DFT results

formula; symmetry; system; theory; remark; mean electron effective mass [m_e]; experiment
defect chalcopyrite ZnGa2Se4; I-4; -; PBE+D4; -; 0.14; -
SnSiO4; I-4, no. 82; -; LDA+U; -; 0.86; -
MgZnO2; P-4m2, no. 115; +1% isotropic strain within the (100) plane; SCAN; -; 0.29; -
antifluorite K2Te; -; -2% isotropic strain within the (001) plane; GGA-PBEsol; -; 0.29; -
zinc-blende GaP; F-43m; +0.8% biaxial strain in the (001) plane; r²SCAN; -; 0.31; GaP (F-43m): electron mass = 0.25 m_e (n-type, cyclotron mass, B along [100], pulsed-field cyclotron resonance)
FeSeS; P2/m, no. 10; 1:1 superlattice; RPBE; doubtful; 1.99; -
YGaN2; P3m1, no. 156; -2.25% isotropic strain within the (11-20) plane; GGA-PBEsol; -; 0.14; -
3C-SiC; F-43m, no. 216; -; GGA-PBE; -; 0.29; electron mass = 0.31 m_e (zincblende)
SrCP2; R-3m, no. 166; -; rev-vdW-DF2; doubtful; 0.26; -
GaAlP2; P-4m2, no. 115; -; DFT-LDA; doubtful; 0.34; -
ZnTe; F-43m; +3% uniaxial strain along [111], other dimensions held; GGA-PBE; -; 0.08; unstrained ZnTe (F-43m): electron mass = 0.13 m_e
O3-NaRhO2; R-3m, no. 166; -; MS2; -; 0.83; -
cubic SrF2; -; external pressure of 10 GPa; GGA-PBE; -; 0.51; -
Si2As2O; Cmc21; -; revPBE; -; 0.38; -
HfNiGe; F-43m, no. 216; -2.4% isotropic strain within the (001) plane; WC; -; 0.65; -
AlBNP; P3m1, no. 156; uniaxial [11-20] strain of +1%, laterally clamped; GGA-PBE; -; 0.27; -